First-principles data

- macedonite (lead titanate): PBE (remark: doubtful: it relaxed to a cell whose proportions differ from the given one's by over 8%) electron effective mass m* 0.96 m_0
- W3Nb4 (R-3m, #166): PBEsol N(E) within ~0.2 eV of E_F 0.974 states/eV per atom
- trititanium pentoxide (Ti3O5) (C2/m, #12), +1% isotropic strain within the (100) plane: SCAN theoretical band gap 0.00 eV [observed: unstrained Ti3O5 (C2/m): band gap 0.14 eV]
- WMoS3Se, two-dimensional crystal: r²SCAN+rVV10 (remark: doubtful) E_vac − E_VBM 6.09 eV
- NbRu (Cmmm, #65): revPBE N(E) within ~0.2 eV of E_F 1.209 states/eV per atom, mean Fermi velocity ⟨v_F⟩ 4.520 10⁵ m/s
- CdHgZn2S4 (P3m1, #156), P = 2 GPa: PBE (remark: doubtful) average electronic part of the relative permittivity 7.039, n_∞ (orientational average) 2.653
- Al4P2AsSb (Pmm2, #25), uniaxial strain ∥ [010]: -1%: SevenNet-l3i5 (machine-learned potential) volume 23.5 Å^3/atom
- PbO-type iron telluride: r²SCAN+rVV10 (remark: doubtful: the cells may be in different spin or electronic states, so their differences needn't come from the stated change) G_VRH 17.82 GPa, Young's modulus (Voigt–Reuss–Hill average) 45.25 GPa, elastic stiffness c11 66.52 GPa, elastic stiffness c12 46.77 GPa, elastic stiffness c13 24.57 GPa, elastic stiffness c33 26.62 GPa
- rhombohedral LaGaO3 (R-3c), +1.5% uniaxial strain along [0001], other dimensions held: PBE (remark: doubtful) directionally averaged hole effective mass (harmonic mean) 1.708 m_0
- Rb2WCl6 (Fm-3m): PBE density 3.555 g/cc, mean distance to the closest neighbouring atom 2.658 Å, a-axis length 10.20 Å, Cl-site bond distance averaged over the first neighbor shell 2.387 Å [observed: a = 10 Å (K2PtCl6 type, X-ray powder diffraction)]
- W2Se3Te, two-dimensional crystal, strained -2% along both in-plane axes: r²SCAN+rVV10 theoretical band gap 1.55 eV
- magnesium silicon nitride (MgSiN2) (R3m, #160): PBEsol volume 10.9 Å^3/atom
- Li2TaNbO6 (R3, #146), -2.4% isotropic strain within the (0001) plane: HSE06 theoretical band gap 5.08 eV
- NaInClI (P4/mmm, #123), with the lattice vectors of NaAgClI: BLYP theoretical band gap 0.00 eV
- CdZnV2S7 (C2, #5): PBE theoretical smallest direct gap 0.539 eV
- cubic perovskite cesium magnesium fluoride, +1.6% isotropic strain within the (001) plane: HSE06@PBE theoretical band gap 8.97 eV
- SrCaHf2O6 (Pmm2, #25): PBEsol volume 13.7 Å^3/atom
- GeSi2 (C2/c, #15), -1.2% isotropic strain within the (001) plane: Tersoff (force field) E_strain 3.906 meV/atom, average in-plane stress (σ_xx + σ_yy)/2 (tensile > 0) -2.535 GPa
- AgBiO2 (Pmc2_1, #26), -1% isotropic strain within the (001) plane: PBE+D3 volume 16.2 Å^3/atom
- α-quartz silica (P3_221, #154), P = 8 GPa: PBEsol theoretical smallest direct gap 6.406 eV [observed: SiO2 (P42/mnm) at ambient pressure: optical gap 8.75 eV (single crystal, 290 K, optical absorption threshold)]
- MoB (I41/amd): r2SCAN a-axis length 3.119 Å, cell length c 16.98 Å, density 8.587 g/cc, mean distance to the closest neighbouring atom 2.092 Å, shortest B–neighbor distance in the first coordination shell 1.867 Å, first-shell B bond distance (max.) 1.867 Å [observed: a = 3.1, c = 16.97 Å (tetragonal), density 8.77 g/cm³ (α, tetragonal)]
- WSSe, sheet, +2% uniaxial strain along a shortest lattice vector: GLLB-SC (remark: doubtful) directionally averaged hole effective mass (harmonic mean) 0.393 m_0
- In2Ga3P5 (R3m, #160): PBEsol (remark: without LO-TO splitting) highest-frequency Γ mode without LO–TO splitting 373 cm^-1
- GeTe (Pnma): LDA (remark: doubtful: it includes the strain energy of another functional's geometry) energy relative to the rock-salt phase 9.32 meV/atom
- HfN (P63mc), at 5 GPa: LDA N(E) within ~0.2 eV of E_F 0.666 states/eV per atom
- K2TaNbO6 (P4mm, #99), +1% isotropic strain within the (001) plane: PBE (remark: doubtful) directionally averaged hole effective mass (harmonic mean) 1.562 m_0
- K2MgO2 (Immm, #71): MACE-MPA-0 (machine-learned potential) formation enthalpy -1.65 eV/atom
- HfTiC2 (C2/m, #12), +3.6% isotropic strain within the (100) plane: PBEsol volume 11.7 Å^3/atom
- ZrPtGe (F-43m, #216): LDA density 10.56 g/cc, mean distance to the closest neighbouring atom 2.636 Å, a-axis length 6.088 Å, mean distance between the zirconium site and the 4 closest atoms 2.636 Å
- AuBiPF (P3m1, #156): PBE+D3(BJ) formation enthalpy -0.40 eV/atom
- W2MoSi6 (C222): PET-OMAD-S (machine-learned potential) G_VRH 134.9 GPa, Young's modulus (Voigt–Reuss–Hill average) 333.4 GPa, VRH Poisson's ratio 0.236, polycrystalline longitudinal sound velocity 6.668 km/s, shear sound speed (polycrystalline) 3.919 km/s, Debye temperature from elastic wave velocities 546.1 K
- IrPtO4 (P-3m1), -1.6% biaxial strain in the (0001) plane: LDA N(E) within ~0.2 eV of E_F 0.436 states/eV per atom